Computed values

| Crystal | Symmetry | Case | Method | Atomic volume [A^3/atom] | measured |
|---|---|---|---|---|---|
| Pd4GeSi | P-6, #174 | - | PBE | 15 | - |
| MgTaNbO6 | P-42_1m, #113 | -3.6% biaxial strain in the (001) plane | PBEsol | 11 | - |
| Ta2CN | P4/nmm, #129 | - | WC | 11 | - |
| osmium diselenide | Pnnm, #58 | - | PBE | 19 | OsSe2 (Pa-3): volume 17.52 Å³/atom (diffraction) |
| B2 ruthenium aluminide | Pm-3m, #221 | -0.8% uniaxial strain along [001] | PET-MAD-S 1.6 (machine-learned potential) | 13 | unstrained RuAl (Pm-3m): volume 13.39 Å³/atom (diffraction) |
| InGa5PAs5 | P3m1, #156 | - | PET-OMAD-S (machine-learned potential) | 23 | - |
| AuCu2Br3 | P3m1, #156 | - | PET-OMAD-S (machine-learned potential) | 23 | - |
| 6H-silicon carbide | - | +0.5% uniaxial strain along [11-20] | MEAM (force field) | 10 | unstrained SiC (6-layer polytype, P63mc): volume 10.36 Å³/atom (diffraction) |
| Fe6Co | C2/m | -0.8% biaxial strain in the (001) plane | EAM (force field) | 12 | - |
| Hf2CSi | R-3m, #166 | +2% biaxial strain in the (0001) plane | SevenNet-0 (machine-learned potential) | 16 | - |
| InGaN2 | Pmn2_1, #31 | +1% uniaxial strain along [010] | PBE | 14 | - |
| CrSi | P213 | +0.5% uniaxial strain along [111] | PBEsol | 12 | unstrained CrSi (P213): volume 12.33 Å³/atom (diffraction) |
| Ca3Co4Cd8 | I4/mmm, #139 | - | PBE | 20 | - |
| InGaAlSb3 | P3m1, #156 | +2% uniaxial strain along [1-100] | PBEsol | 31 | - |
| sulfur | P3_221, #154 | - | PBE+D3(BJ) | 23 | S (Fddd): volume 25.76 Å³/atom (298 K, diffraction) |
| rock-salt TiN | Fm-3m | - | PBEsol | 9 | volume 9.49 Å³/atom (diffraction) |
| WSSe | P3m1, #156 | - | PBE+D3(BJ) | 19 | - |
| face-centered cubic tantalum | - | - | MACE-MPA-0 (machine-learned potential) | 19 | Ta (P-421m): volume 18.41 Å³/atom (diffraction) |
| Ti2GaAl | Cmmm, #65 | -0.75% biaxial strain in the (100) plane | PBEsol | 15 | - |
| BaSrPb2O6 | P4/mmm, #123 | - | MACE-MPA-0 (machine-learned potential) | 16 | - |
| CuPt-ordered In2PAs | R3m, #160 | - | PBEsol+D3(BJ) | 26 | - |
| PbCdTe2 | R-3m | -1.5% biaxial strain in the (0001) plane | LDA | 29 | - |
| MgLi2In | Fm-3m, #225 | - | PBE | 19 | - |
| InAlO3 | P6_3/mmc, #194 | -1.5% biaxial strain in the (0001) plane | r2SCAN | 11 | - |